Simulation summary

With BLYP, we obtain for trigonal NbSi2O6 (space group No. 162) (uniaxial strain ε = +1.5% along [0001]) a density of states within about 0.2 eV of the Fermi energy of 0.648 states/eV per atom.
Calculations on orthorhombic Rh2NiCuAl4 (space group No. 38) with LDA yield a density of states within about 0.2 eV of the Fermi energy of 0.384 states/eV per atom.
Calculations on MnFe (space group P-3m1) with r²SCAN yield a density of states within about 0.2 eV of the Fermi energy of 0.998 states/eV per atom.
Calculations on Ti2ZrSe5Te (space group P3m1) (+1.5% biaxial strain in the (0001) plane) with r²SCAN (remark: doubtful: the average over energy may be far from the value at the Fermi level itself, and can even change the other way) yield a density of states within about 0.2 eV of the Fermi energy of 0.214 states/eV per atom.
With LDA, we obtain for CrCu3 (space group Pmmn) (on the lattice of CrRh3) a density of states within about 0.2 eV of the Fermi energy of 0.675 states/eV per atom, a spin polarization near the Fermi level of 20.68 % and a maximum spin magnetic moment on a single atom of 3.187 μB.
With optB88-vdW, we obtain for monteponite (CdO) (+0.8% isotropic strain within the (001) plane) a density of states within about 0.2 eV of the Fermi energy of 0.216 states/eV per atom and an average electron speed at the Fermi level of 2.155 10⁵ m/s.
Calculations on MgZnIn (space group C2/m) with GGA-PBEsol yield a density of states within about 0.2 eV of the Fermi energy of 0.354 states/eV per atom.
Calculations on BaHfP2 (space group P4/nmm) with GGA-PBEsol yield a density of states within about 0.2 eV of the Fermi energy of 0.079 states/eV per atom.
Calculations on Cr2Ni2AgAu3 (space group Fmmm) with rVV10 yield a density of states within about 0.2 eV of the Fermi energy of 0.731 states/eV per atom, a spin polarization near the Fermi level of 74.08 % and a maximum spin magnetic moment on a single atom of 3.453 μB.
Calculations on trigonal Sc3Sb2Te (space group No. 164) with TPSS yield a density of states within about 0.2 eV of the Fermi energy of 0.376 states/eV per atom.
When Ba2NdRuO6 (P21/c) is measured, the ordered moment is 2.3 μB (powder, for Nd, 7 K, neutron diffraction). Calculations on cubic Ba2NdRuO6 (space group No. 225) with SOGGA11 (remark: doubtful) yield a density of states within about 0.2 eV of the Fermi energy of 0.963 states/eV per atom and a maximum spin magnetic moment on a single atom of 2.250 μB.
With GGA-PBEsol, we obtain for tetragonal Cs2MoBr5I (space group No. 107) (-1.5% isotropic strain within the (001) plane) a density of states within about 0.2 eV of the Fermi energy of 0.638 states/eV per atom, a spin polarization near the Fermi level of 100 %, a maximum spin magnetic moment on a single atom of 1.642 μB, a strain energy per atom of 0.827 meV atom⁻¹ and an average in-plane stress (tensile positive) of -0.254 GPa.
Calculations on MnCo4Al2In (space group Pmmm) with GGA-PBEsol yield a density of states within about 0.2 eV of the Fermi energy of 0.556 states/eV per atom, a spin polarization near the Fermi level of 49.56 % and a maximum spin magnetic moment on a single atom of 2.690 μB.
Calculations on cubic IrRu7 (space group No. 225) (+2.25% [110]/[001] shear strain) with r²SCAN yield a density of states within about 0.2 eV of the Fermi energy of 0.968 states/eV per atom, a strain energy per atom of 5.862 meV atom⁻¹ and a shear stress component of 6.013 GPa.
With r²SCAN, we obtain for Fe3Sn2Ge (space group P6/mmm) (spins up-up-down) (remark: doubtful) a density of states within about 0.2 eV of the Fermi energy of 0.696 states/eV per atom and a ΔE vs. the FM-start solution of 319.5 meV per Fe atom.
Calculations on orthorhombic Co3Al2B2 (space group No. 65) with GGA-PBEsol yield a density of states within about 0.2 eV of the Fermi energy of 0.651 states/eV per atom, an arithmetic mean of the Voigt and Reuss shear moduli of 98.21 GPa, a VRH Young's modulus of 253.8 GPa, a Poisson's ratio from the Hill-averaged bulk and shear moduli of 0.292, a vL (polycrystal) of 7.304 km/s and a polycrystalline shear wave velocity of 3.958 km/s.